{"compound": "Cs2SrPb2Se4", "space_group": "C2/m", "method": "r2SCAN", "remark": "without LO-TO splitting", "top optical phonon [cm⁻¹]": 178}
{"compound": "rhombohedral strontium bismuth zirconium oxide SrBi2ZrO6", "space_group": "R3, rhombohedral", "system": "at 4 GPa", "method": "r2SCAN", "remark": "without LO-TO splitting", "top optical phonon [cm⁻¹]": 634}
{"compound": "calcite-type MgCO3", "system": "+0.75% biaxial strain in the (0001) plane", "method": "PBEsol", "remark": "without LO-TO splitting", "top optical phonon [cm⁻¹]": 1441, "measured": "unstrained MgCO3 (R-3c): highest zone-centre phonon = 1446 cm⁻¹ (single crystal, Raman)"}
{"compound": "trigonal rubidium gold selenide RbAu3Se2", "space_group": "P-3m1, trigonal", "method": "PBEsol", "remark": "without LO-TO splitting", "top optical phonon [cm⁻¹]": 247}
{"compound": "trigonal magnesium mercury sulfide MgHgS2", "space_group": "P3m1, trigonal", "method": "r2SCAN", "remark": "without LO-TO splitting", "top optical phonon [cm⁻¹]": 360}
{"compound": "tetragonal intermetallic Zr2MoAu", "space_group": "P4/mmm, tetragonal", "system": "+1.5% shear strain between [100] and [001]", "method": "PET-MAD-S 1.6 (machine-learned potential)", "remark": "without LO-TO splitting", "top optical phonon [cm⁻¹]": 221}
{"compound": "monoclinic AgInTe2O8", "space_group": "C2/m, monoclinic", "system": "+3% biaxial strain in the (001) plane, other dimensions held", "method": "HSE06", "remark": "without LO-TO splitting", "top optical phonon [cm⁻¹]": 863}
{"compound": "2H-NbSe2", "method": "r2SCAN+rVV10", "remark": "without LO-TO splitting", "top optical phonon [cm⁻¹]": 300}
{"compound": "rhombohedral bismuth thallium selenide BiTlSe3", "space_group": "R3m, rhombohedral", "method": "PET-OMAD-S+D3(BJ) (machine-learned potential)", "remark": "without LO-TO splitting", "top optical phonon [cm⁻¹]": 170}
{"compound": "tetragonal intermetallic CaZr2Pt2", "space_group": "I4/mmm, tetragonal", "method": "HISS", "remark": "without LO-TO splitting", "top optical phonon [cm⁻¹]": 236}
{"compound": "rhombohedral palladium platinum hydride PdPtH6", "space_group": "R-3, rhombohedral", "method": "r2SCAN", "remark": "without LO-TO splitting", "top optical phonon [cm⁻¹]": 2065}
{"compound": "VNi", "space_group": "P4/mmm", "method": "optB86b-vdW", "remark": "without LO-TO splitting", "top optical phonon [cm⁻¹]": 281}